First-principles data

At the MS2 level, the (001) facet of scheelite-type O₄RbTc (t_film = 6.5 Å) (remark: doubtful: it includes the strain energy of another functional's geometry) shows a surface energy γ of 0.14 J m-2.
According to BLYP, W replacing Re (W(Re)) in hexagonal B₂Re (1 out of 8) has a D(E) averaged from about 0.4 eV below to about 0.4 eV above EF of 0.237 states/eV per atom.
At the DFT (LDA) level, a neutral As-on-Te antisite (site 3 of 3) in As2Te3 in C2/m (30-atom cell, Te-rich) (remark: doubtful: it includes the strain energy of another functional's geometry) shows an E_form of 0.80 eV.
At the vdW-DF level, a sheet of CuSnO2 in P4mm (2 layers) (remark: doubtful) shows a D(E) averaged from about 0.2 eV below to about 0.2 eV above EF of 0.323 states/eV per atom.
According to MACE-MPA-0 (machine-learned potential), CuLiNbZr in Pmm2 has a heat of formation of 0.17 eV atom⁻¹.
In experiments on O3SnZn (phase not stated), the band gap is 3.5 eV (1e+20 carriers per cm³). At the GW (G0W0 from PBE) level, O₃SnZn in R32 shows a calculated band-gap energy of 2.38 eV.
At the DFT-r2SCAN level, Sn replacing Ga (Sn(Ga)) (site 1 of 3) in ordered Ga₁.₅Al₀.₅O₃ in R3 (1 out of 12) shows a substitutional energy of 3.49 eV.
Measurements on bulk HRb (Fm-3m) find an optical gap of 4.91 eV (at an unstated temperature, by optical transmission). At the HSE06@PBE level, the (110) facet of rock salt HRb in Fm3̄m (t_film = 6.3 Å) shows a calculated direct gap Eg,dir of 3.115 eV.
According to DFT-PBE, the (110) facet of BeCoGeNi in F4̄3m (t_film = 5.8 Å) (remark: doubtful: it includes the strain energy of another functional's geometry) has a surface energy γ of 1.32 J m-2.
According to revPBE, S substituting for As in InGaNAs in P3m1 (11.1% S) has a D(E) averaged from about 0.4 eV below to about 0.4 eV above EF of 0.246 states/eV per atom.
At the B3LYP level, AlBN₄Sc₂ in P3m1 shows a calculated band-gap energy of 4.28 eV.
According to AM05, AuBiTe₄ in P2/m has a D(E) averaged from about 0.2 eV below to about 0.2 eV above EF of 0.384 states/eV per atom.
According to DFT-PBEsol, a neutral Ga interstitial (Gaᵢ) in ordered Ga₀.₅Al₀.₅P in P3m1 (36-atom simulation cell, with respect to the elemental phases) has an E_form of 2.57 eV.
At the r²SCAN+D4 level, a neutral As vacancy (site 3 of 6) in InGaAs2 in P3m1 (48-atom cell, from the pure elements) (remark: doubtful: it includes the strain energy of another functional's geometry) shows an E_form of 3.16 eV.
According to SevenNet-0 (machine-learned potential), AgCd₂Sc₃Sn₃ in Amm2 has a polycrystalline shear modulus in the Voigt-Reuss-Hill approximation of 4.23 GPa, a Young's modulus (Voigt–Reuss–Hill average) of 12.43 GPa, a highest Gamma-point phonon wavenumber of the calculated cell of 175.0 cm⁻¹ and an enthalpy of mixing ΔH_mix from the P6̄2m end members ScAgSn and ScCdSn of -9.726 meV/atom.
At the PBE+D3(BJ) level, Se₃TaTeW in P3m1 shows a lattice parameter a of 3.399 Å and a unit-cell edge length c of 13.00 Å.
At the PBE+D3(BJ) level, a 2D form of orthorhombic PSi (2 layers thick) shows a mean nearest-neighbour (NN) spacing of 2.264 Å, an out-of-plane distance between the outermost atoms of 11.37 Å and an average layer-to-layer distance of 6.643 Å.
According to DFT-PBEsol, neutral antisite Sn on the Pt sublattice (Sn(Pt)) in PtS₄Sn in Imma (24-atom simulation cell, with respect to the elemental phases) has an E_form of -0.09 eV.
At the DFT (LDA) level, a sheet of HfZr2TiS8 (remark: doubtful: it includes the strain energy of another functional's geometry) shows a mixing enthalpy ΔH_mix with respect to Hf₃TiS₈ and Zr₃TiS₈ in the same 2D structure of -0.018 meV/atom.
At the DFT-PBE level, NiPd in P6̄m2 shows a mean atomic volume of 13.4 Å³/atom.
At the DFT-PBE level, LaNbO₈TaY in C2 shows a mean atomic volume of 13.3 Å³/atom.
According to DFT-PBE, the (112̄0) facet of ordered Cd₀.₅Zn₀.₅Te in P3m1 (t_film = 6.8 Å) has a valence band maximum below the vacuum level of 5.46 eV.
According to DFT-PBEsol, the (110) facet of Mo₃W₄ in I4/mmm (t_film = 6.7 Å) (remark: doubtful) has a D(E) averaged from about 0.2 eV below to about 0.2 eV above EF of 1.021 states/eV per atom.
At the DFT-PBEsol level, the (010) surface of Hf2NiCu in Amm2 (9.7 Å film) shows a mean nearest-neighbour (NN) spacing of 2.562 Å, a distance between the top and bottom atomic planes of the slab of 8.301 Å and a shortest interatomic distance of 2.489 Å.
At the PET-MAD-S 1.6 (machine-learned potential) level, neutral antisite P on the N sublattice (P(N)) in Ga₂NP in R3m (28-atom simulation cell, with respect to the elemental phases) shows an E_form of -0.52 eV.
When Fe (Im-3m) is measured, the mean surface energy is 2.1 J/m² (generally measured just below the melting point). At the DFT-PBEsol level, the (111) surface of bcc Fe in Im-3m (11.3 Å film) shows a surface energy γ of 3.20 J m-2.
At the PET-OMAD-S (machine-learned potential) level, Al₄C₂Si in R3̄m shows a mean atomic volume of 14.0 Å³/atom.
At the DFT-PBE level, the (101̄0) facet of MoN₂Ti in P3̄m1 (t_film = 7.4 Å) shows a D(E) averaged from about 0.2 eV below to about 0.2 eV above EF of 0.596 states/eV per atom.
At the DFT-PBEsol level, the (11-20) surface of Sn4GeSeTe4 in R3m (4.3 Å film) shows a mean nearest-neighbour (NN) spacing of 2.826 Å, a distance between the top and bottom atomic planes of the slab of 2.273 Å and a shortest interatomic distance of 2.532 Å.
At the DFT-r2SCAN level, a neutral Te monovacancy (V(Te)) (site 3 of 3) in ordered W₀.₅Mo₀.₅Se₀.₅Te₁.₅ in P3m1 (24-atom simulation cell, with respect to the elemental phases) (remark: doubtful: it includes the strain energy of another functional's geometry) shows an E_form of 2.42 eV.
According to PBE+D3(BJ), neutral antisite S on the W sublattice (S(W)) (site 3 of 3) in S₄Se₄TaW₃ in P3m1 (cell size N_atoms = 36) has a D(E) averaged from about 0.4 eV below to about 0.4 eV above EF of 0.280 states/eV per atom.
According to GFN1-xTB (tight binding), N substituting for C (site 1 of 3) in Si3C in P3m1 (16.7% N) has a D(E) averaged from about 0.4 eV below to about 0.4 eV above EF of 0.236 states/eV per atom.